First-principles data

Within GW (G0W0 from HSE06), CsCdCl2Br [P4/mmm] is found to have a computed electronic band gap of 3.64 eV. Within HSE06+D3(BJ), HfS<sub>2</sub> (hafnium(IV) sulfide) [P6<sub>3</sub>/mmc, #194] is found to have a computed electronic band gap of 0.89 eV. As measured, HfS2 (P-3m1) has a band gap of 1.96 eV. B<sub>6</sub>As<sub>5</sub>Sb [Pm, #6] was studied in GLLB-SC, where its computed electronic band gap equals 1.33 eV. B20 RuGe was studied in TASK, where its computed electronic band gap equals 0.18 eV. When it is measured, the band gap is 0.15 eV (B20 cubic, ceramic, electrical resistivity). Within DFT-HSE06, Mg7S5Se2 [R-3m] (-1.6% biaxial strain in the (0001) plane) is found to have a computed electronic band gap of 2.80 eV. FeIn<sub>2</sub>S<sub>4</sub> (iron diindium tetrasulfide) [I-4, #82] was studied in PBEsol+DMFT, where its computed electronic band gap equals 0.61 eV. When FeIn2S4 (alloy, Fd-3m) is measured, the band gap is 1.38 eV (300 K, optical transmission). Within B3LYP, Al<sub>3</sub>NP<sub>2</sub> [P3m1, #156] is found to have a computed electronic band gap of 1.55 eV. the Mg-Ti-Rh-Zn compound MgTiRh<sub>4</sub>Zn<sub>2</sub> [P4/mmm, #123] (P4/mmm ordering, 100% unlike pairs) was studied in optB86b-vdW, where its computed electronic band gap equals 0.00 eV. Within DFT-HSE06, Al<sub>2</sub>SiO<sub>5</sub> [Cmcm, #63] is found to have a computed electronic band gap of 7.71 eV. In experiments on Al2SiO5 (Pnma), the band gap is 9.1 eV (single crystal, XPS valence edge plus core-level electron energy loss onset). the Mo-Pt-Ti compound MoPtTi [Cmmm, #65] was studied in DFT-PBEsol, where its computed electronic band gap equals 0.00 eV. Within evGW@r2SCAN, Nb2MoO8 [Cmm2] (at 7.5 GPa) is found to have a computed electronic band gap of 2.97 eV. Pd<sub>5</sub>NiGe<sub>4</sub> (palladium nickel germanide) [Pm, #6] (uniaxially strained by +1.5% along [100], zero transverse strain) was studied in DFT (LDA), where its computed electronic band gap equals 0.00 eV. Within LAK, NbWCN [Pm, #6] (-1.5% (001) biaxial strain) is found to have a computed electronic band gap of 0.00 eV. InBiSi2O7 [C2] was studied in B3PW91, where its computed electronic band gap equals 4.98 eV. Within DFT-HSE06, Ga<sub>3</sub>As<sub>2</sub>Sb [Immm, #71] is found to have a computed electronic band gap of 0.00 eV. Within B1WC, SrPbH2O2ClBr [P3m1] (+0.8% uniaxial strain along [11-20]) is found to have a computed electronic band gap of 4.07 eV. the Cr-Pd-Cu compound CrPd<sub>5</sub>Cu<sub>2</sub> [I4/mmm, #139] was studied in DFT (LDA) (remark: not the ground state), where its computed electronic band gap equals 0.00 eV. Within DFT-PBEsol, Ta7Nb [C2/m] is found to have a computed electronic band gap of 0.00 eV. LiBGeO<sub>4</sub> [I-4, #82] (+1% biaxial (110) strain at constant perpendicular cell length) was studied in GW (G0W0 from PBE), where its computed electronic band gap equals 7.42 eV. Within DFT-PBEsol, Ni5Ge [Cmme] (spins alternating (110) planes) is found to have a computed electronic band gap of 0.00 eV. Ge<sub>3</sub>Se<sub>2</sub>S [Amm2, #38] (-1.6% (001) biaxial strain) was studied in DFT-HSE06, where its computed electronic band gap equals 0.00 eV. Within HSE06+D3, GeH<sub>3</sub>Cl (monochlorogermane) [Cmc2<sub>1</sub>, #36] (P = 4 GPa) is found to have a computed electronic band gap of 5.90 eV. Within HSE06@PBE, Cd<sub>6</sub>S<sub>5</sub>Te [C2, #5] is found to have a computed electronic band gap of 1.65 eV. Y<sub>5</sub>O<sub>7</sub> (yttrium oxide) [C2/m, #12] (under uniaxial strain of +3% in the [010] direction) was studied in DFT-HSE06, where its computed electronic band gap equals 0.00 eV.